DFT results

- hexagonal calcium rhodium gallium germanide (CaRh₃GaGe) [P6̄m2, #187]: r2SCAN (remark: doubtful) N(E) within ~0.2 eV of EF 0.527 states/eV per atom
- hexagonal intermetallic Au₃Cu [P6₃/mmc, #194]: HSE06 N(E) within ~0.2 eV of EF 0.267 states/eV per atom
- orthorhombic titanium vanadium silicide (TiVSi₂) [Immm, #71]: HSE12+SOC N(E) within ~0.2 eV of EF 0.337 states/eV per atom, average electron speed at the Fermi level 6.607 10⁵ m/s
- tetragonal titanium arsenide (Ti₂As) [P4/nmm, #129]: optB86b-vdW N(E) within ~0.2 eV of EF 0.742 states/eV per atom
- cubic intermetallic MoZn₇ [Fm3̄m, #225]: optPBE-vdW N(E) within ~0.2 eV of EF 0.304 states/eV per atom
- tetragonal intermetallic TaVWRu [P4mm, #99], -1.5% [110] uniaxial strain: r2SCAN N(E) within ~0.2 eV of EF 0.419 states/eV per atom, average electron speed at the Fermi level 3.592 10⁵ m/s, ΔE vs. the undeformed cell 2.852 meV atom⁻¹, stress along the uniaxial loading direction (positive for tension) -4.061 GPa
- B2 AlNi, -1% [110] uniaxial strain: HSE06 N(E) within ~0.2 eV of EF 0.300 states/eV per atom, average electron speed at the Fermi level 9.619 10⁵ m/s, ΔE vs. the undeformed cell 0.785 meV atom⁻¹, stress along the uniaxial loading direction (positive for tension) -2.095 GPa
- B2 InRh: PBEsol (remark: doubtful: the average over energy may be far from the value at the Fermi level itself, and can even change the other way) N(E) within ~0.2 eV of EF 0.611 states/eV per atom
- cubic nickel silicide (NiSi₂) [Fm3̄m, #225], +3% [110] uniaxial strain: r2SCAN N(E) within ~0.2 eV of EF 0.271 states/eV per atom, average electron speed at the Fermi level 6.604 10⁵ m/s, Drude ħω_p (rms average over x, y and z) 5.426 eV, mean ρ0 × λ over crystal directions 13.75 10⁻¹⁶ Ω m², ΔE vs. the undeformed cell 4.937 meV atom⁻¹, stress along the uniaxial loading direction (positive for tension) 4.383 GPa [experiment: unstrained NiSi2 (Fm-3m): plasma energy = 4.6 eV (Drude fit to optical constants)]
- orthorhombic lead copper oxide (PbCu₂O₃) [Cmmm, #65], at the lattice parameters of BaCu₂O₃: HSE12 N(E) within ~0.2 eV of EF 0.197 states/eV per atom
- rhombohedral intermetallic CuAl₄ [R3̄m, #166]: HISS N(E) within ~0.2 eV of EF 0.296 states/eV per atom
- tetragonal niobium ruthenium silicide (NbRuSi₂) [P4/nmm, #129]: PBEsol N(E) within ~0.2 eV of EF 0.625 states/eV per atom, VRH shear modulus G 91.10 GPa, Young's modulus (Voigt–Reuss–Hill average) 232.7 GPa, stiffness matrix element C11 264.6 GPa, stiffness matrix element C12 156.8 GPa, stiffness matrix element C13 108.7 GPa
- SrMgGa2 [R3m]: optB88-vdW N(E) within ~0.2 eV of EF 0.507 states/eV per atom, average electron speed at the Fermi level 4.708 10⁵ m/s
- Ag [Fm-3m], +1.6% uniaxial strain along [111], other dimensions held: v2-sregTM N(E) within ~0.2 eV of EF 0.272 states/eV per atom, average electron speed at the Fermi level 13.94 10⁵ m/s, Drude ħω_p (rms average over x, y and z) 8.994 eV, unscreened plasma energy in the basal plane 9.012 eV, intraband plasma energy for polarisation parallel to the c axis 8.957 eV, mean ρ0 × λ over crystal directions 8.653 10⁻¹⁶ Ω m² [experiment: unstrained Ag (Fm-3m): plasma energy = 9 eV (approximate, Drude plasma energy), plasma energy = 9.2 eV (Drude fit with constant interband permittivity)]
- Rh7In [Fm-3m]: LDA (VWN) N(E) within ~0.2 eV of EF 1.068 states/eV per atom
- Sc2ZrIn [P4/mmm], +2% biaxial strain in the (001) plane, other dimensions held: mBEEF N(E) within ~0.2 eV of EF 0.892 states/eV per atom, average electron speed at the Fermi level 3.179 10⁵ m/s, ΔE vs. the undeformed cell 6.347 meV atom⁻¹, avg. in-plane stress (+ = tension) 2.618 GPa